Calculated properties

Formula  Symmetry  System  experiment  Theory  Remark  Result
WPd72Si23  P1  -  -  DFT (r2SCAN)  -  formation energy -0.57 eV per atom
TbIrSi  Pnma  -  volume 17.88 Å³/atom (diffraction)  DFT (r2SCAN)  -  volume 18.0 Å³ per atom
Bi16Ni7TiO48  C2/m  -  -  r2SCAN+U  -  formation energy -1.16 eV per atom
ZrSnO4  P2/c  (11-1) face  -  DFT (r2SCAN)  -  surface energy 1.35 J/m²
Cu13Ga2  P-1  -  -  DFT (r2SCAN)  -  formation energy -0.05 eV per atom
Bi14CrO24  P1  -  -  r2SCAN+rVV10  -  net magnetic moment 0.00 μB per atom
Cu2ZnSnTe3Se  P1  (110) face  -  r2SCAN+rVV10  -  surface energy 0.51 J/m²
CaBi4O8  P-1  -  -  DFT (r2SCAN)  -  density 7.66 g/cm³; energy above competing phases 130 meV/atom; cohesive energy 4.01 eV/atom
HfZr2Ge2  P4/mbm  -  -  DFT (r2SCAN)  -  density 8.73 g/cm³; energy above competing phases -6 meV/atom; cohesive energy 5.96 eV/atom; states at Fermi level 0.72 per eV per atom
LiNiIrF6  P42nm  -  -  r2SCAN+U  -  density 6.15 g/cm³; energy above competing phases 19 meV/atom
CaZn2Si2  I4/mmm  -  -  r2SCAN+rVV10  -  density 4.26 g/cm³; cohesive energy 3.39 eV/atom; states at Fermi level 0.151 per eV per atom
Ba3Ta2O8  R-3m  (10-11) face  -  DFT (r2SCAN)  about 1.9 eV more on a face of like energy  semilocal electron affinity -0.16 eV; semilocal ionisation energy 5.06 eV
SrCu2SnSe4  I-4  -  -  DFT (r2SCAN)  -  volume 27.0 Å³ per atom
NaCaPt2Ge  C2  (101) face  -  DFT (r2SCAN)  -  surface energy 0.93 J/m²
VCu63  Fm-3m  -  -  DFT (r2SCAN)  -  density 9.14 g/cm³; energy above competing phases 12 meV/atom; cohesive energy 3.89 eV/atom; states at Fermi level 0.29 per eV per atom
Tb2PbTe  R-3m  -  -  DFT (r2SCAN)  -  volume 30.7 Å³ per atom